Measurements on WN (P-6m2) find a bulk modulus of 383 GPa. At the GGA-PBE level, WN in P63mc shows an incompressibility of 303 GPa.